{"compound": "Sr4Te3Se", "space_group": "Pm-3m", "system": "fixed Ca4Te3Se cell", "method": "SevenNet-0 (machine-learned potential)", "longitudinal speed of sound in a polycrystal [km/s]": 4.421, "transverse speed of sound in a polycrystal [km/s]": 2.146, "elastic Debye temperature [K]": 227.5}
{"compound": "YHg", "space_group": "Pm-3m", "method": "MACE-MPA-0 (machine-learned potential)", "longitudinal speed of sound in a polycrystal [km/s]": 3.189, "transverse speed of sound in a polycrystal [km/s]": 1.597, "elastic Debye temperature [K]": 180.2}
{"compound": "CeS", "space_group": "Fm-3m", "method": "MACE-MPA-0 (machine-learned potential)", "longitudinal speed of sound in a polycrystal [km/s]": 4.598, "transverse speed of sound in a polycrystal [km/s]": 2.669, "elastic Debye temperature [K]": 309.6}
{"compound": "titanium", "space_group": "Im-3m", "method": "SevenNet-l3i5 (machine-learned potential)", "remark": "doubtful: the cell is unstable against strain in DFT", "longitudinal speed of sound in a polycrystal [km/s]": 4.929, "transverse speed of sound in a polycrystal [km/s]": 1.311, "elastic Debye temperature [K]": 172.6, "observed": "Ti (P63/mmc): longitudinal speed of sound = 6070 m/s (298 K), transverse speed of sound = 3.1 km/s (isotropic); Ti (α, P63/mmc): Debye temperature = 420 K (calorimetric)"}
{"compound": "rock-salt zinc(II) oxide", "space_group": "Fm-3m", "method": "PET-OMat-S (machine-learned potential)", "longitudinal speed of sound in a polycrystal [km/s]": 5.971, "transverse speed of sound in a polycrystal [km/s]": 2.928, "elastic Debye temperature [K]": 451.1, "observed": "ZnO (P63mc): longitudinal speed of sound = 6.33 km/s, Debye temperature = 419 K (298 K, from elastic constants, sound velocities); ZnO (zincite, P63mc): transverse speed of sound = 2.95 km/s"}
{"compound": "YSc2In2N5", "space_group": "P1", "method": "PBEsol", "longitudinal speed of sound in a polycrystal [km/s]": 7.173, "transverse speed of sound in a polycrystal [km/s]": 4.113, "elastic Debye temperature [K]": 588.4}
{"compound": "monteponite (cadmium(II) oxide)", "method": "LDA", "longitudinal speed of sound in a polycrystal [km/s]": 5.221, "transverse speed of sound in a polycrystal [km/s]": 2.456, "elastic Debye temperature [K]": 354.0, "observed": "Debye temperature = 255 K (NaCl type, 298 K, diffraction, X-ray Debye-Waller factors)"}
{"compound": "ScAl2", "space_group": "Fd-3m", "system": "fixed DyAl2 cell", "method": "PBEsol", "longitudinal speed of sound in a polycrystal [km/s]": 6.802, "transverse speed of sound in a polycrystal [km/s]": 4.336, "elastic Debye temperature [K]": 525.3}
{"compound": "gallium(III) phosphide", "space_group": "F-43m", "system": "fixed InP cell", "method": "LDA", "longitudinal speed of sound in a polycrystal [km/s]": 4.675, "transverse speed of sound in a polycrystal [km/s]": 3.358, "elastic Debye temperature [K]": 370.3, "observed": "unstrained GaP (sphalerite, F-43m): Debye temperature = 446 K"}
{"compound": "cubic antiperovskite Sr3PbO", "method": "WC", "remark": "doubtful", "longitudinal speed of sound in a polycrystal [km/s]": 3.959, "transverse speed of sound in a polycrystal [km/s]": 2.426, "elastic Debye temperature [K]": 266.1}
{"compound": "C15 Laves phase BaPd2", "space_group": "Fd-3m", "method": "PBE", "longitudinal speed of sound in a polycrystal [km/s]": 3.516, "transverse speed of sound in a polycrystal [km/s]": 1.735, "elastic Debye temperature [K]": 205.3}
{"compound": "rock-salt SnSb", "space_group": "Fm-3m", "method": "PET-OMAD-S (machine-learned potential)", "longitudinal speed of sound in a polycrystal [km/s]": 3.579, "transverse speed of sound in a polycrystal [km/s]": 1.956, "elastic Debye temperature [K]": 213.5, "observed": "SnSb (rhombohedral, incommensurately modulated superlattice, R-3m): Debye temperature = 208 K (calorimetric, specific heat)"}